Compound; Space group; System; Method; V/N [Å³/atom]; expt.
Sn2Zn3SeTe4; R-3m, #166; -; r²SCAN+rVV10; 25.3; -
TiMn2; I4/mmm; -; PET-OMat-S (machine-learned potential); 12.4; TiMn2 (P63/mmc): volume = 13.38 Å³/atom (diffraction)
Mn2CoGe; F-43m; -2% biaxial strain in the (001) plane; PET-OMat-S (machine-learned potential); 11.6; -
TiGeSi; Imm2; -; TPSS; 14.7; -
TiPt5P; P4/mmm, #123; -; r²SCAN; 15.2; -
BaPt2Li4; I4/mmm, #139; -; SCAN; 16.8; -
LaSeF (lanthanum fluoroselenide); P63/mmc, #194; -; AM05; 20.8; -
PbTe; P63/mmc; -; rev-vdW-DF2; 36.6; PbTe (Fm-3m): volume = 29.18 Å³/atom (diffraction)
MgHg2WN4; I-42m, #121; -; r²SCAN; 15.0; -
H4SnNCl3; R3; -; MACE-MPA-0 (machine-learned potential); 20.1; -
MgZnO2; P-4m2, #115; -; LDA; 11.6; -
4H-germanium; P63/mmc, #194; -2.4% [11-20] uniaxial strain; Tersoff (force field); 22.3; unstrained Ge (Fd-3m): volume = 22.64 Å³/atom (298 K, diffraction)
RuO4 (ruthenium tetraoxide); I-42m, #121; at 6 GPa; HSE06+D3; 12.7; -
orthorhombic-II hafnium dioxide; -; (001)-plane biaxial strain: +1.2%; PET-MAD-S 1.6 (machine-learned potential); 10.1; unstrained HfO2 (P21/c): volume = 11.53 Å³/atom (diffraction)
Ta4Al3GaB4; Cm, #8; -; SG4; 12.4; -
Li2ThPbSe4; P2/m; -; PET-MAD-S 1.6 (machine-learned potential); 25.2; -
MgCdGe2Bi2As2; C2; -; PET-OMat-S (machine-learned potential); 30.5; -
In5P2Sb3; Imm2; -; r²SCAN; 31.1; -
Cd6S4SeTe; P3m1, #156; -; PET-OMat-S (machine-learned potential); 28.3; -
NbTeS4; C2/m, #12; -; r²SCAN+D3(BJ); 22.3; -
Mg2ZnAs2; P3m1, #156; -; GGA-PBEsol; 19.8; -
Ta5Sn; Cmmm, #65; -; GGA-PBEsol; 18.1; -
Sn5GeSi3C3; Cm, #8; (010)-plane biaxial strain: +1%; r²SCAN; 20.9; -
Ba2TlTaO6; Fm-3m, #225; -; r²SCAN+D3(BJ)-ATM; 14.9; -